DFT results

ordered Mg₀.₅Hg₀.₅Te (space group No. 160) / DD-r2SCANH with spin-orbit coupling / theoretical electronic band gap 0.8 eV
MnFeSi₂ (space group No. 225) / r²SCAN / theoretical electronic band gap 0.0 eV
Hf₂Ni₂Si₃ (space group No. 63) / r²SCAN / theoretical electronic band gap 0.0 eV
Ca₃Co₂O₆ (space group No. 167) / r²SCAN / theoretical electronic band gap 0.2 eV; vs experiment: Ca3Co2O6 (R-3c): band gap = 1.55 eV (film, 100 nm, optical absorption)
Li2SrGeTe4 (space group I-42m) / r²SCAN / theoretical electronic band gap 0.4 eV
YPtGe₂ (space group No. 71) / r²SCAN / theoretical electronic band gap 0.0 eV
KSi3As3 (space group Pbam) / DD-RSH-CAM with spin-orbit coupling / theoretical electronic band gap 2.2 eV
Pt3Te2 (space group R32) / r2SCAN+rVV10 / theoretical electronic band gap 0.0 eV